crystal & space group & system & theory & remark & result & measured \\
\hline
Fe3Ni2 & R-3m & - & PBEsol+DMFT & - & largest lasting moment of a d shell in the paramagnet 1.788 μB; largest instantaneous moment of a d shell 2.383 μB; mass enhancement of the quasiparticles 3.694 & - \\
Ru3Pt2NiAl2 & P4/mmm & +5.4% shear, axes [001] and [110] & DFT-r2SCAN & - & density of states within about 0.2 eV of the Fermi level 0.921 states/eV per atom; energy relative to the unstrained cell 21.23 meV/atom; shear stress 9.363 GPa & - \\
Nb2Ir3Ru3 & P-3m1 & - & HSE12s+SOC & - & density of states within about 0.4 eV of the Fermi level 0.602 states/eV per atom & - \\
cubic BaSi2 & - & - & DFT-r2SCAN & - & density 4.205 g/cm³; mean distance to the nearest neighbour 2.765 Å; lattice constant a 6.736 Å; mean distance from the Ba site to its 8 nearest neighbours 3.399 Å & a = 6.715 Å; BaSi2 (orthorhombic BaSi2 type, Pnma): density 3.68 g/cm³ \\
Zr3NbCN3 & P4/mmm & - & DFT-HSE06 & - & bulk modulus 283 GPa & - \\
Ru2CoPt4Cu & P4/mmm & - & DFT-r2SCAN & doubtful & bulk modulus 225 GPa & - \\
Zn2GaPN4 & I-4 & - & MACE-MPA-0 (machine-learned potential) & - & elastic constant C44 139.6 GPa; Poisson's ratio (Hill average) 0.267; longitudinal speed of sound in a polycrystal 7.112 km/s; transverse speed of sound in a polycrystal 4.009 km/s; elastic Debye temperature 598.6 K & - \\
Ba3Sc4O9 & R-3 & (0001) plane strained biaxially by -2% & DFT-HSE06 & doubtful: the cell's symmetry or starting geometry may have kept it from a lower structure & calculated band gap 5.0 eV & - \\
Sc3SiS2 & Immm & (001) plane strained biaxially by -1% & DFT-HSE06 & - & density of states within about 0.2 eV of the Fermi level 0.234 states/eV per atom; energy relative to the unstrained cell 2.480 meV/atom; mean in-plane stress, positive in tension -2.132 GPa & - \\
r-TiAl2 & - & (001) plane strained biaxially by -0.75% & DFT-r2SCAN & - & lattice constant a 3.920 Å; lattice constant c 24.25 Å; density 3.632 g/cm³; mean distance to the nearest neighbour 2.720 Å; shortest distance from Ti to its first shell of neighbours 2.722 Å; longest distance from Ti to its first shell of neighbours 3.007 Å & unstrained TiAl2 (I41/amd): a = 3.971, c = 24.313 Å (powder, X-ray diffraction), density 3.512 g/cm³ (X-ray density) \\
VO2 & Fm-3m & - & DFT-PBEsol & - & energy of formation -2.1 eV/atom & V2O4 (α, P21/c): formation enthalpy -341.1 kcal/mol (298 K) \\
La2Au6Al & P-3m1 & - & HISS & - & calculated band gap 0.0 eV & - \\
SrCaB4C4 & P4/mcc & - & DFT-r2SCAN & - & mean electron mass 0.75 m_e & - \\
Ru3Ni3GeSi5 & P4mm & - & DFT-PBEsol & - & calculated band gap 0.0 eV & - \\
RuFe2ZnC & P4/mmm & +3.6% strain applied along the [001] axis & PBEsol+SOC & - & net moment 0.8 μB/atom & - \\
Ir2CoNiAl4 & P4mm & - & PET-OMat-S (machine-learned potential) & - & lowest optical phonon at the zone centre (negative if imaginary) 85.25 cm⁻¹ & - \\
ordered Sc4As0.5P0.5Bi3 & Immm & +1% equibiaxial strain in (100), other strain components zero & DFT-r2SCAN & - & density of states within about 0.4 eV of the Fermi level 0.218 states/eV per atom; energy relative to the unstrained cell 2.359 meV/atom; mean in-plane stress, positive in tension 1.580 GPa & - \\
delafossite AgAlO2 & R-3m & - & SCAN & - & onset of strong absorption (10 per μm) 3.278 eV; reflectance at 589 nm 18.27 %; refractive index at 589 nm 2.493; extinction coefficient at 589 nm 0.000; refractive index at 193 nm 0.899; extinction coefficient at 193 nm 1.122 & - \\
In2CS & I-42d & - & DFT (LDA) & - & volume 20 Å³/atom & - \\
WZnAl2 & I-4m2 & - & DFT-PBEsol & - & bulk modulus 159 GPa & - \\
Ce4IrSeS2 & P2/m & in the unit cell of La4IrSeS2 & PBEsol+SOC & - & net moment 0.4 μB/atom & - \\
Nb4W2CoNi & R-3m & - & DFT-PBEsol & without LO-TO splitting & top optical phonon 213 cm-1 & - \\
In4GaB2P7 & Imm2 & (010) plane strained biaxially by +1% & DFT-r2SCAN & - & volume 21 Å³/atom & - \\
FeSi-type CrGe & - & - & N12 & - & net moment 0.3 μB/atom & - \\
RuPt2Ni2Ga5 & P4mm & at 6 GPa & MVS & - & calculated band gap 0.0 eV & - \\
HgAlInSe2Te2 & C2 & - & DFT-PBEsol & - & volume 30 Å³/atom & - \\
Fe2Ni & Immm & (010) plane strained biaxially by -1% & DFT-PBEsol & - & density of states within about 0.2 eV of the Fermi level 0.866 states/eV per atom; mean Fermi velocity 3.027 10⁵ m/s; spin polarisation near the Fermi level -42.14 %; largest spin moment on one atom 2.535 μB; energy relative to the unstrained cell 0.662 meV/atom; mean in-plane stress, positive in tension -0.834 GPa & - \\
ordered AlP0.8Sb0.2 & R3m & -0.75% strain applied along the [0001] axis & DFT-r2SCAN & - & calculated band gap 0.2 eV & - \\
Fe2PtPdNi4 & P4/mmm & - & HISS & - & net moment 1.3 μB/atom & - \\
SnF4 & I-43m & - & HSE06+D3 & doubtful: two programs disagree under rev-vdW-DF2 & calculated band gap 5.1 eV & - \\
Sr6IrO & P-31m & - & r2SCAN+rVV10 & - & volume 39 Å³/atom & - \\
Ti2Si2MoC5 & P3m1 & - & PET-OMat-S (machine-learned potential) & - & energy of formation 0.0 eV/atom & - \\